Computed values

Sr5BaSe2Te4 in C2/m; r²SCAN; average volume per atom 36.4 Å^3/atom
ZnAgAu2Zr2Mg2 in P-4m2; mBEEF; average volume per atom 18.2 Å^3/atom
Pb3Sn2S2Se3 in R3m, -1% biaxial strain in the (11-20) plane; rev-vdW-DF2; average volume per atom 28.0 Å^3/atom
half-Heusler RuZrSb; r2SCAN+SOC; average volume per atom 21.0 Å^3/atom
ZnNiPdCa2 in Imm2, 10 GPa; vdW-DF-cx; average volume per atom 17.5 Å^3/atom
blue gold (In2Au); r2SCAN+SOC; average volume per atom 23.4 Å^3/atom; vs experimental value: volume = 22.91 Å³/atom (diffraction)
CsRb3TeSe in I212121; B3PW91; average volume per atom 50.5 Å^3/atom
AlIn3Sb3As in Cm; r²SCAN; average volume per atom 31.8 Å^3/atom
HfZrO4 in Cmmm; r2SCAN-L; average volume per atom 12.7 Å^3/atom
L12 Pt3Ti, -2% [111] uniaxial strain; r²SCAN; average volume per atom 14.9 Å^3/atom; vs experimental value: unstrained Pt3Ti (Pm-3m): volume = 14.80 Å³/atom (diffraction)
Mg4GeSe5 in I4/m, ε_biax = +1.5% in the (001) plane; LDA; average volume per atom 20.5 Å^3/atom
Pt5TiP in P4/mmm; PET-OMat-S (machine-learned potential); average volume per atom 15.5 Å^3/atom
WHfMoO6 in P1; r2SCANh (remark: not the ground state); average volume per atom 18.1 Å^3/atom
La2Mg in I4/mmm; vdW-DF3-opt2; average volume per atom 32.2 Å^3/atom
AgBa2P in R3m; WC; average volume per atom 36.6 Å^3/atom
Sn3PtLa2 in Imm2; HSE06; average volume per atom 28.0 Å^3/atom
Zr2VFe3 in R-3m, at 8 GPa; GGA-PBEsol; average volume per atom 13.4 Å^3/atom
RuTi2Zr in P4mm; HSE06; average volume per atom 17.2 Å^3/atom
Al5N4As in I-4m2; PET-OMAD-S (machine-learned potential); average volume per atom 12.3 Å^3/atom
Ga3In3SSe5 in Cm; rVV10; average volume per atom 27.7 Å^3/atom
AlReSi in I4mm; PET-OMat-S (machine-learned potential); average volume per atom 13.7 Å^3/atom
SnO2 in Pnma; GGA-PBEsol; average volume per atom 11.7 Å^3/atom; vs experimental value: SnO2 (P42/mnm): volume = 11.92 Å³/atom (diffraction)
RhRbTe2 in P-3m1; PET-MAD-S 1.6 (machine-learned potential); average volume per atom 29.5 Å^3/atom
InGa3As2Sb2 in Amm2, at 2 GPa; r2SCAN+D4; average volume per atom 26.1 Å^3/atom